DFT results

Ca3ZnP (Pnma) by HSE => calculated minimum vertical gap between the valence and conduction bands 0.25 eV
monoclinic Rb3CrPu2Se6 (No. 12) by HSE => calculated minimum vertical gap between the valence and conduction bands 1.52 eV
orthorhombic ScVNi2Sn2 (No. 31) by HSE => calculated minimum vertical gap between the valence and conduction bands 0.70 eV, calculated band-gap energy (incl. SOC) 0.55 eV, calculated min. direct gap (incl. SOC) 0.70 eV
cubic Ca4As2Te (No. 227) by HSE => calculated minimum vertical gap between the valence and conduction bands 2.08 eV, calculated band-gap energy (incl. SOC) 2.03 eV, calculated min. direct gap (incl. SOC) 2.03 eV
triclinic C10H20N2O2 (No. 2) by HSE => calculated minimum vertical gap between the valence and conduction bands 5.93 eV, calculated band-gap energy (incl. SOC) 5.93 eV
orthorhombic Lu2O2(CO3) (No. 63) by HSE => calculated minimum vertical gap between the valence and conduction bands 6.29 eV, calculated band-gap energy (incl. SOC) 6.24 eV
beta-CuAlCl4 by r2SCAN+rVV10 => calculated minimum vertical gap between the valence and conduction bands 3.14 eV; vs expt.: CuAlCl4 (P-42c): optical gap = 4.39 eV (powder, diffuse reflectance)
orthorhombic NaLiYb2F8 (No. 63) by HSE => calculated minimum vertical gap between the valence and conduction bands 6.67 eV
monoclinic Ho3ONSe2 (No. 12) by HSE (remark: 4f levels left out) => calculated minimum vertical gap between the valence and conduction bands 2.99 eV
tetragonal NaFeF6 (No. 102) by HSE => calculated minimum vertical gap between the valence and conduction bands 4.10 eV
monoclinic Sr3Co2O6 (No. 15) by r2SCAN+U => calculated minimum vertical gap between the valence and conduction bands 1.60 eV
SrNd2Al2O7 (I4/mmm) by HSE (remark: 4f levels left out) => calculated minimum vertical gap between the valence and conduction bands 5.12 eV
monoclinic Sc2BrCl2 (No. 12) by HSE => calculated minimum vertical gap between the valence and conduction bands 1.23 eV, calculated band-gap energy (incl. SOC) 1.13 eV
tetragonal KTl2CeOF5 (No. 107) by HSE => calculated minimum vertical gap between the valence and conduction bands 4.47 eV, calculated band-gap energy (incl. SOC) 4.27 eV, calculated min. direct gap (incl. SOC) 4.27 eV
monoclinic MoO3 (No. 7) by HSE => calculated minimum vertical gap between the valence and conduction bands 2.39 eV, calculated band-gap energy (incl. SOC) 2.39 eV; vs expt.: MoO3 (Pnma): band gap = 2.9 eV (crystalline); MoO3 (orthorhombic alpha-MoO3, Pnma): smallest direct gap = 3.2 eV (nanostructure, diffuse reflectance spectroscopy)
orthorhombic Ca4Cu5O10 (No. 67) by HSE => calculated minimum vertical gap between the valence and conduction bands 1.88 eV